SrHg3Ti4O12 [R3, #146] was studied in r2SCANh, where its calculated band gap equals 3.21 eV.
Tl2GeCl6 [Fm-3m, #225] (start: r²SCAN) was studied in G0W0@r2SCAN, where its least direct gap by G0W0 from r2SCAN equals 4.16 eV and its excess of the least direct gap over the band gap by G0W0 from r2SCAN equals 0.18 eV.
Cu2ScO4 [C2/c, #15] was studied in r2SCAN+U, where its formation energy equals -1.84 eV per atom.
Within DFT-HSE06, SnSe2 [P-3m1, #164] is found to have a magnetic moment of 0.00 μB per atom.
Within DFT-r2SCAN, a (021)-oriented Cr5C4N surface [Amm2, #38] (spin polarisation off) is found to have a surface energy of 3.78 J/m².
Within strained cells' levels (r2SCAN, without spin-orbit coupling), chalcopyrite BeGeN2 (temperature: 300, bands: hse06, carriers: holes, doping: 19) is found to have a holes' deformation potential of 2.0 eV.
Within HSE06+D3, Al2Si13P2S2 [P-4m2, #115] is found to have a volume of 19.9 Å³ per atom.
Within DFT-r2SCAN, a (112)-oriented Sc2CuGa8 surface [P4/mmm, #123] is found to have a surface energy of 0.87 J/m².
Within DFT-HSE06, MgSi2C2 [R-3m, #166] (temperature: 300) is found to have a lattice thermal conductivity along c at 300 K by the Boltzmann equation in HSE06 of 35.93 W/(m K).
Within the Hubbard-I limit (on PBEsol, with multiplets scaled to measurement), Tm3As2S3 [I4/mmm, #139] is found to have a f ion's valence in the Hubbard-I limit of 3 and an energy to bring an electron from the filled bands into the f shell, in the Hubbard-I limit of 2.9 eV.
Within r2SCAN+rVV10, Ag2ZnSiS4 [Pc, #7] is found to have a density of 4.42 g/cm³, an energy above competing phases of -12 meV/atom and a cohesive energy of 3.73 eV/atom. Experiment gives it a density of 4.366 g/cm³ (monoclinic, calculated from X-ray cell).
Within r2SCAN+rVV10, Tl4Ge8S3 [P-3m1] is found to have a density of 6.39 g/cm³ and a cohesive energy of 3.60 eV/atom.
GeSi9C10 [Pmm2, #25] was studied in DFT-r2SCAN, where its magnetic moment equals 0.00 μB per atom.
Au2Bi3 [P63/mmc] was studied in G0W0@r2SCAN, where its lifetime of electrons at 2 eV by G0W0 equals 12.6 fs, its inelastic mean free path of electrons at 2 eV by G0W0 equals 8.5 nm, its inelastic mean free path of electrons at 5 eV by G0W0 equals 2.2 nm, its lifetime of holes at 2 eV by G0W0 equals 9.5 fs and its inelastic mean free path of holes at 2 eV by G0W0 equals 6.3 nm.
Within the bands' velocities (r2SCAN, with PBEsol's spin-orbit correction), Ca2Lu3N4 [R-3m] (spin-orbit: if heavy) is found to have a plasma energy in r2SCAN, with any correction for spin-orbit coupling of 1.96 eV.
Within DFT-HSE06, CaZrSiF2 [P3m1, #156] is found to have a calculated least direct gap of 1.72 eV and a calculated band gap with spin-orbit coupling of 1.18 eV.